First-principles data

We ran r2SCAN meta-GGA on TiV4Si3 (I4/mcm, no. 140) (under biaxial strain of -2.4% in the (001) plane) and found that its cell parameter a is 9.279 Å, its c-axis lattice parameter is 4.776 Å, its crystal density is 5.425 g/cc, its mean nearest-neighbour (NN) spacing is 2.425 Å, its min. Si–1NN distance is 2.388 Å and its largest Si–ligand distance in the first coordination shell is 2.740 Å.

When PtSi (P63/mmc) is calculated with r2SCAN meta-GGA, the cell volume per atom is 15.8 Å3/atom. When PtSi (Pnma) is measured, the volume is 14.79 Å³/atom (diffraction).

When CoNi2Mn (P2/m) is calculated with r2SCAN meta-GGA, the calculated E_gap is 0.00 eV.

When CsTlCl3 (Fm-3m, no. 225) (ε_[110] = -1%, uniaxial) is calculated with rSCAN (remark: doubtful), the effective mass of electrons is 0.30 m₀.

When YCuTe2 (P3m1, no. 156) (under biaxial strain of +2.4% in the (10-10) plane) is calculated with GLLB-SC, the calculated Eg^dir is 1.862 eV.

When MgZn4CdSe6 (C2, no. 5) is calculated with MACE-MPA-0 (machine-learned potential), the cell volume per atom is 25.3 Å3/atom.

We ran PBE+D3(BJ) on Nb2WMoS8 (P3m1, no. 156) (under biaxial strain of +2% in the (0001) plane) and found that its cell volume per atom is 18.6 Å3/atom.

We ran PBE+D3(BJ) on tetradymite-type Bi2SeTe2 and found that its cell volume per atom is 31.7 Å3/atom.

When AuGaOSe (Pmm2, no. 25) (external pressure of 2 GPa) is calculated with PBE+D3(BJ), the calculated E_gap is 0.00 eV.

We ran HSE06 hybrid DFT on Ge3Si (P3m1, no. 156) (+2.25% shear deformation between [0001] and [11-20]) and found that its calculated Eg^dir is 0.550 eV.

We ran MACE-MPA-0 (machine-learned potential) on SnCuO2 (Pm) (remark: without LO-TO splitting) and found that its maximum zone-center phonon frequency (no LO-TO splitting) is 559 cm-1.

We ran DFT (PBEsol) on 3C-SiC (F-43m) (+2% uniaxial strain along [110]) and found that its lowest zone-center optical phonon frequency (negative if imaginary) is 763.2 cm-1, its direction-averaged optical dielectric constant is 7.116 and its directionally averaged long-wavelength refractive index is 2.668. Experiment gives unstrained SiC (3C, F-43m) an electronic permittivity of 6.38 (298 K) and a refractive index of 2.639 (at 633 nm, 300 K, electro-optic coefficient measurement).

When PtCuAl (F-43m) is calculated with DFT (PBEsol), the crystal density is 10.33 g/cc, the mean nearest-neighbour (NN) spacing is 2.461 Å, the cell parameter a is 5.684 Å and the Pt-site bond length averaged over the 4 nearest neighbours is 2.461 Å.

When ScIn3N4 (Pm-3m, no. 221) (ε_[111] = -1.2%, uniaxial) is calculated with SCAN, the calculated Eg^dir is 0.824 eV.

When CuBiS2 (Pnma) (+2.4% biaxial strain in the (001) plane) is calculated with PBEsol+U, the effective mass of electrons is 0.38 m₀.

We ran DFT (PBE) on In2Sc4BN7 (Imm2, no. 44) and found that its effective mass of electrons is 1.45 m₀.

We ran PET-MAD-S 1.6 (machine-learned potential) on Ca3La3Sn2 (Pmmm, no. 47) and found that its compression modulus is 38 GPa.

When CrTi2HfN4 (Pmmm, no. 47) is calculated with MACE-MPA-0 (machine-learned potential), the ΔHf is -1.44 eV per atom.

We ran HSE06@PBE on Sr6GaP5 (P63/mcm, no. 193) and found that its calculated E_gap is 1.40 eV.

We ran DFT (PBEsol) on InGaPAs (Pmm2) and found that its ΔHf is -0.26 eV per atom.

When delafossite ScCuO2 (R-3m, no. 166) (ε_[0001] = +2.4%, uniaxial) is calculated with DFT (PBEsol), the total energy per atom referenced to zero strain is 6.839 meV atom⁻¹ and the uniaxial stress σ (positive in tension) is 7.419 GPa.

We ran RPBE on A15 Nb3Ge (Pm-3n, no. 223) (under biaxial strain of +2% in the (110) plane) and found that its N(E) within ~0.2 eV of EF is 1.224 states/eV per atom.

When Na2La2Mn3O10 (I4/mmm, no. 139) is calculated with PBE+U, the net magnetic moment μ is 0.53 μB/atom.

We ran DFT (PBE) on BaCa2PbO (P4/mmm, no. 123) and found that its ΔHf is -1.41 eV per atom.